[LDA+U] tetragonal PbVO₃, ferromagnetic: net magnetic moment = 0.20 μB/atom
[WC] 3R-LiTiS₂ (remark: doubtful): net magnetic moment = 0.00 μB/atom
[DFT-PBEsol] L10 PtFe, biaxially strained by -4.5% in the (110) plane, cell otherwise fixed (remark: not the ground state): net magnetic moment = 0.00 μB/atom; vs experiment: unstrained PtFe (P4/mmm): net moment = 1.7 μB/atom
[revPBE] CoAg intermetallic in P6̄m2, No. 187, ferromagnetic: net magnetic moment = 0.87 μB/atom
[PBE+U] cesium sodium vanadium oxide (Cs₂NaVO₄) in P2₁/m, No. 11: net magnetic moment = 0.00 μB/atom
[PBE0] ilmenite-type SnMnO₃: net magnetic moment = 0.00 μB/atom
[SCAN] niobium manganese silicide (NbMnSi) in P6̄2m, No. 189: net magnetic moment = 0.77 μB/atom
[PBE+D3(BJ)] VReSe4 in P-6m2, on the lattice of MoReSe4: net magnetic moment = 0.15 μB/atom